Task: estimate the HISS result for Y₂CuZn₄Ga₃ (P4̄m2).
Answer: atomic volume 17.9 A^3/atom

Task: estimate the rSCAN result for Ca2Al2Se5 (P-3m1).
Answer: reciprocal of the direction-averaged inverse hole effective mass 0.610 mₑ

Q: What does DFT-HSE06 give for ScInPbCl6 (P312) (+0.5% uniaxial strain along [0001])?
A: The atomic volume is 33.2 A^3/atom.

Task: estimate the DFT-HSE06 result for Mo3S4Te2 (P-3m1) (remark: doubtful: it includes the strain energy of another functional's geometry).
Answer: formation enthalpy -0.42 eV atom⁻¹

Q: What does DFT-r2SCAN give for Sc₆TeO₄ (C2/m)?
A: The N(E) within ~0.4 eV of EF is 0.386 states/eV per atom.

Task: estimate the DFT (LDA) result for TaV₂C₂ (R3̄m).
Answer: N(E) within ~0.2 eV of EF 0.544 states/eV per atom

Q: What does DFT-PBEsol give for LiNiO₆I (P312)?
A: The CBM effective mass is 2.41 mₑ.

Task: estimate the DFT-PBEsol result for Y₆IrO₁₂ (R3̄).
Answer: atomic volume 13.3 A^3/atom

Task: estimate the DFT (LDA) result for NaMoF₆ (Fm3̄m) (remark: doubtful: the average over energy may be far from the value at the Fermi level itself, and can even change the other way).
Answer: N(E) within ~0.2 eV of EF 0.962 states/eV per atom

Task: estimate the LDA (VWN) result for FeCo3N (Pm-3m) (+2.4% uniaxial strain along [110]).
Answer: computed VBM–CBM gap 0.00 eV

Task: estimate the DFT-r2SCAN result for GaNbO4 (C2/m).
Answer: atomic volume 12.5 A^3/atom
Experimentally, GaNbO4 (C2) has a volume of 12.59 Å³/atom (diffraction).

Q: What does AM05 give for NiFe₃O₆ (Cmmm)?
A: The N(E) within ~0.2 eV of EF is 0.824 states/eV per atom, the near-EF spin polarization is 5.92 % and the maximum site-projected spin moment is 3.236 μB.